Simulation summary

According to r2SCAN0, WAl2O6 (#192) has a calculated band gap of 6.68 eV.
According to DFT-HSE06, B1 lead(II) telluride has a calculated band gap of 1.16 eV. In experiments on PbTe (Fm-3m), the band gap is 0.32 eV (rock salt, 300 K, earlier experiment).
According to DFT-HSE06, VTe4 (#124) has a calculated band gap of 0.25 eV.
According to DFT-HSE06, ZrN (zirconium mononitride) (#194) has a calculated band gap of 0.00 eV. In the lab, ZrN (phase not stated) shows a band gap of 0 eV (metallic, no gap).
According to DFT-HSE06, CdMg3Po4 (#121) has a calculated band gap of 1.45 eV.
At the DFT-HSE06 level, CuAl3Sb2Te2 (P-4m2) shows a calculated band gap of 1.62 eV.
According to DFT-HSE06, CsAgIn2Te4 (C2/c) has a calculated band gap of 1.65 eV.
At the DFT-HSE06 level, Nb2TaYO6 (#38) shows a calculated band gap of 1.90 eV.
At the DFT-HSE06 level, AuGe2 (#61) shows a calculated band gap of 0.00 eV.
According to DFT-HSE06, B2NOF7 (#1) has a calculated band gap of 5.17 eV.
According to DD-r2SCANH with spin-orbit coupling, LiBTe2 (#122) has a calculated band gap of 2.08 eV.
At the DFT-HSE06 level, In2TlKSe4 (#97) shows a calculated band gap of 2.84 eV.
At the optB86b-vdW level, TiCl2 (P63/mmc) shows a calculated band gap of 0.80 eV.
At the DFT-HSE06 level, AlBPN (#160) shows a calculated band gap of 1.54 eV.
According to DFT-HSE06, In2MgP12N22 (#12) has a calculated band gap of 4.33 eV.
According to DFT-HSE06, NaSr2SbO (P4/mmm) has a calculated band gap of 0.99 eV.
At the HSE06+D3 level, Cu2BaO4 (#69) shows a calculated band gap of 2.71 eV.
At the DFT-r2SCAN level, Ag2Li3F4 (#164) shows a calculated band gap of 0.00 eV.
At the HSE06+D3 level, PtP2 (platinum diphosphide) (#166) shows a calculated band gap of 0.00 eV.
According to DFT-r2SCAN, Zn2Au2K (#139) has a calculated band gap of 0.00 eV.
At the DD-RSH-CAM level, Si29C31 (#8) shows a calculated band gap of 3.11 eV.
At the GW (G0W0 from r2SCAN) level, Mg2Al2S5 (P-3m1) shows a calculated band gap of 3.84 eV.
At the DD-RSH-CAM with spin-orbit coupling level, ZnCdSi2As4 (#82) shows a calculated band gap of 1.73 eV.
According to DFT-HSE06, LaIr4Ge3P9 (R3) has a calculated band gap of 0.46 eV.